Within r²SCAN, ILuO (space group P4/nmm) is found to have a m_h* along the heaviest direction of 4.26 mₑ, a VB1–VB2 splitting at the VBM of 0.24 eV, a minimum energy separation to the next conduction band for states near the CBM of 0.00 eV, a smallest energy separation to the next band among states near the valence band maximum of 0.00 eV, an average effective mass of the heavier carrier (r2SCAN) of 2.00 mₑ and an average effective mass m* of the heavier carrier relative to that of the lighter carrier, calculated with r²SCAN of 3.02.

Experiment gives YbGa2 (P63/mmc) a volume of 20.60 Å³/atom (293 K, diffraction). Within r²SCAN, YbGa2 (space group P6/mmm) is found to have a volume of 20.4 Å³ per atom.

příbramite (CuSbSe₂) (space group Pnma) was studied in r2SCAN+D4, where its volume equals 23.6 Å³ per atom.

Within Boltzmann equation in r2SCAN, Cs₆O₆W (space group R3̄) is found to have an isotropic average of the lattice thermal conductivity tensor at 300 K (Boltzmann transport, r2SCAN meta-GGA) of 1.24 W/(m K), a highest-to-lowest directional ratio of lattice thermal conductivity κ_l at 300 K obtained by solving the BTE with r2SCAN force constants of 1.45 and a lowest directional κ_L at 300 K (r2SCAN, phonon BTE) of 0.95 W/(m K).

Na₄Nb₃O₁₂Sb (space group R3c) was studied in r²SCAN, where its E_form equals -2.50 eV/atom.

WOSCl (space group C2/m) was studied in r2SCAN+rVV10, where its E_form equals -1.45 eV/atom.

Within r2SCAN with independent particles and G0W0's gap, where absorption reaches 1 per μm, MoNaO₆Ta (space group R3) is found to have an E(α = 1 μm⁻¹) of 3.83 eV.

N₇Si₅ (space group P6̄) was studied in r²SCAN, where its volume equals 10.2 Å³ per atom.

Within r²SCAN, MgO₂Zn (space group R3̄m) is found to have a volume of 9.5 Å³ per atom.

Within r²SCAN, BaCsF₂I (space group I4mm) (remark: without LO-TO splitting) is found to have a highest-frequency Γ mode without LO–TO splitting of 250 cm⁻¹.

RhH2 (space group Fm-3m) was studied in GGA-PBEsol, where its Allen–Dynes logarithmic average frequency equals 29.5 meV and its λ⟨ω²⟩ equals 1529 meV².

Within HSE, Li3Be2I7 (space group C2) is found to have a calculated bandgap energy of 4.72 eV.

CuAu-type BiNa was studied in PBEsol, harmonic, where its minimum PBEsol ω_opt at Γ (< 0 if imaginary) equals 104 cm⁻¹, its PBEsol maximum zone-center phonon frequency without the nonanalytic term equals 162 cm⁻¹, its PBEsol frequency of the softest cell-doubling mode (negative values denote imaginary modes) equals 32 cm⁻¹, its most negative phonon frequency (PBEsol, 0 if no imaginary modes) equals 0 cm⁻¹, its maximum phonon frequency (PBEsol) equals 171 cm⁻¹ and its mean vibrational frequency calculated with the PBEsol functional equals 94 cm⁻¹.

SiTcZr (space group P6̄2m) was studied in PBEsol, fully quasi-harmonic, where its average linear CTE at 300 K from full quasi-harmonic PBEsol calculations equals 6.4 ×10⁻⁶ K⁻¹.

Within phonons alone in PBEsol, at 300 K, Ge₄Ir₄Na₃ (space group I4̄3m) is found to have an electron λ_mfp(300 K) of 3.4 nm.

O₄SbV (space group P2₁/m) (gap: G0W0) was studied in the Bethe-Salpeter equation (on r2SCAN's bands), where its lowest singlet exciton binding energy from the Bethe–Salpeter equation equals 0.610 eV, its splitting between the lowest singlet and the lowest bright exciton equals 0.000 meV, its splitting between the lowest singlet and the first non-dark singlet equals 0.000 meV, its total oscillator strength of the first bright excitonic transition equals 0.66 per nm³, its polarization-maximized oscillator strength of the lowest bright excitonic transition equals 2.0 per nm³ and its exciton singlet–triplet splitting equals 132.0 meV.

RuSn₂ (space group I4/mcm) was studied in linear response in PBEsol, where its electron-phonon coupling parameter λ_el-ph equals 0.60.

Ba2HfSnO6 (space group Fm-3m) was studied in a calculation of effective masses (r2SCAN on HSE06's structure, without spin-orbit coupling), where its lowest hole effective mass in any crystal direction equals 2.02 mₑ, its m_h* along the heaviest direction equals 2.02 mₑ, its VB1–VB2 splitting at the VBM equals 0.00 eV, its minimum energy separation to the next conduction band for states near the CBM equals 0.46 eV, its smallest energy separation to the next band among states near the valence band maximum equals 0.00 eV and its energy separation between the CBM and the opposite-spin conduction band edge equals 0.00 eV.

ScY (space group Fd3̄m) was studied in r2SCAN+rVV10, where its volume equals 28.6 Å³ per atom.

Within GW (G0W0 from r2SCAN), AsNaTe₂ (space group Cc) is found to have a calculated bandgap energy of 1.28 eV.

Within r2SCAN+rVV10, Tl-1201 (TlSr2CuO5) (space group P4/mmm) is found to have a mass per unit volume of 7.21 g/cm^3, an E_hull (compound itself excluded from the hull) of 21 meV/atom, a cohesive energy per atom of 4.61 eV/atom and a total DOS at the Fermi energy of 0.32 per eV per atom.

Within r²SCAN, S₄SbTi₂Tl (space group R3̄m) is found to have a mass per unit volume of 5.23 g/cm^3, a cohesive energy per atom of 4.33 eV/atom and a total DOS at the Fermi energy of 0.712 per eV per atom.

Within PET-OMAD, Reuss's bound at 300 K (on a structure that the potential relaxed and DFT didn't), half-Heusler ZrIrAs (space group F-43m) is found to have a Reuss bulk modulus at 300 K from a machine-learning interatomic potential of 163 GPa.

an Ag₃CdLa₃Mg₂(122) slab (space group Amm2) was studied in r²SCAN, where its specific surface energy equals 0.91 J/m².

Within r2SCAN+rVV10, CdRbSe₄V (space group I4̄) is found to have a volume of 29.3 Å³ per atom.

CsLaO₂ (space group R3̄m) was studied in r²SCAN, where its volume equals 21.2 Å³ per atom.

BiNbO₄ (space group I4₁/a) was studied in r²SCAN, where its E_form equals -2.28 eV/atom.

Within r²SCAN, CuMg₂P₃Sr₂ (space group P6₃/mmc) is found to have a conduction-band density of states effective mass of 1.689 mₑ, an electron effective mass in the lightest direction of 0.37 mₑ, a largest principal value of the conduction-band effective mass tensor of 1.91 mₑ, a CB to CB+1 separation ΔE at the CBM k-point of 0.06 eV, a valence-band DOS effective mass of 1.233 mₑ and a lowest hole effective mass in any crystal direction of 0.303 mₑ.

Within r²SCAN, Br₅CsSn₂ (space group I4/mcm) is found to have an electron effective mass in the lightest direction of 0.303 mₑ, a conduction-band density of states effective mass of 1.285 mₑ, a CB to CB+1 separation ΔE at the CBM k-point of 0.41 eV, a lowest hole effective mass in any crystal direction of 2.753 mₑ, a m_h* along the heaviest direction of 7.178 mₑ and a valence-band DOS effective mass of 6.96 mₑ.

Within HSE, LiO₄Rb₂V (space group Cc) is found to have a calculated minimum vertical gap between the valence and conduction bands of 5.59 eV.

Within r2SCAN+U, HgMnF6 (space group R-3) is found to have an E_form of -2.21 eV/atom.

Within GGA-PBEsol, AuSn2Sb7 (space group R3m) is found to have a net spin moment of 0.00 μB per atom.